According to LDA, cubic Laves phase NbCo2 has an average volume per atom of 11.9 Å³ per atom. In experiments on it, the volume is 12.95 Å³/atom (diffraction).

At the PBEsol level, tetragonal TaTiCo6 (#129) (superlattice, 2/2 stacking) (remark: doubtful) shows an average nearest-neighbor distance ⟨d_NN⟩ of 2.508 Å, a c-axis lattice parameter of 14.34 Å and an average distance d_avg from Ti to the 12 nearest atoms of 2.522 Å.

At the EAM (force field) level, Co3Cu (Imm2) shows an average volume per atom of 11.3 Å³ per atom.

At the r2SCAN level, Mo2NiPt (P2/m) (2 + 2 superlattice) shows a density ρ of 13.11 g cm⁻³, an average nearest-neighbor distance ⟨d_NN⟩ of 2.622 Å, a lattice parameter a of 4.829 Å, a b lattice parameter of 2.686 Å, a c-axis lattice parameter of 8.705 Å and a conventional unit-cell parameter β of 90.69 °.

According to MS-B86bl, trigonal TiNb (#164) (superlattice, 2/2 stacking) has an average volume per atom of 17.9 Å³ per atom.

According to PBEsol, tetragonal TiRh2Si (#139) has an enthalpy of formation of -0.95 eV per atom.

At the HSE06 level, tetragonal Sc2Ag2Cu2InGa (#115) (superlattice, 2/2 stacking) shows an average volume per atom of 17.2 Å³ per atom.

At the r2SCAN level, tetragonal Os8AlGa (#85) (superlattice, 2/2 stacking) shows a density ρ of 19.04 g cm⁻³, an average nearest-neighbor distance ⟨d_NN⟩ of 2.674 Å, a lattice parameter a of 6.071 Å, a c-axis lattice parameter of 7.660 Å, an average distance d_avg from Al to the 12 nearest atoms of 2.718 Å and an average distance d_avg from Ga to the 12 nearest atoms of 2.724 Å.

At the OFR2 level, trigonal Nb4Co6SiGe (#164) (superlattice, 1/1 stacking) shows a DOS near E_F (about ±0.4 eV) of 1.144 states/eV per atom.

According to LDA, VFe (Pm-3m) has an average volume per atom of 11.1 Å³ per atom. In experiments on it, the volume is 12.32 Å³/atom (diffraction).

At the MS0 level, tetragonal Mg4S2SeTe (#115) shows a calculated VBM–CBM gap of 2.40 eV.

At the PBEsol level, trigonal Cs6TeSe5 (#157) (remark: doubtful) shows an average ε_∞ of 4.021 and a zero-frequency electronic refractive index (directional average) of 2.005.